DFT results

AlBPSb (No. 156), pressurized to 12 GPa by GGA-PBEsol => volume 17.4 Å³/atom
VTiSiGe (No. 35) by GGA-PBEsol => volume 14.1 Å³/atom
MgHgSeTe (No. 25) by GGA-PBEsol => volume 30.6 Å³/atom
LiZnPS4 (I-4) by PET-OMat-S+D3(BJ) (machine-learned potential) => volume 20.5 Å³/atom; vs experiment: volume = 20.96 Å³/atom (diffraction)
Mg2SiGeO6 (R3) by GGA-PBEsol => volume 9.3 Å³/atom
wurtzite boron monophosphide (No. 186), +1.6% biaxial strain parallel to (11$\bar{2}$0) by GGA-PBEsol => volume 11.9 Å³/atom; vs experiment: unstrained BP (F-43m): volume = 11.77 Å³/atom (diffraction)
BAl$_2$As$_3$ (No. 156) by PBE+D3(BJ) => volume 19.7 Å³/atom
Ti2Ga (P63/mmc), -3% biaxial strain in the (0001) plane by LDA => volume 14.4 Å³/atom; vs experiment: unstrained Ti2Ga (P63/mmc): volume = 16.15 Å³/atom (diffraction)
cubic BaF2 (Fm-3m), at 8 GPa by r²SCAN => volume 17.9 Å³/atom; vs experiment: BaF2 (Fm-3m) at ambient pressure: volume = 19.86 Å³/atom (diffraction)
aluminium antimonide (AlSb) by r²SCAN => volume 29.6 Å³/atom; vs experiment: volume = 28.86 Å³/atom (diffraction)
bismuth oxyselenide (Bi$_2$O$_2$Se) (No. 139), +1.5% biaxial strain parallel to (001) by PBE+D4 => volume 18.9 Å³/atom; vs experiment: unstrained Bi2O2Se (I4/mmm): volume = 18.49 Å³/atom (diffraction)
Al$_3$CuNi (No. 156) by GGA-PBE => volume 14.4 Å³/atom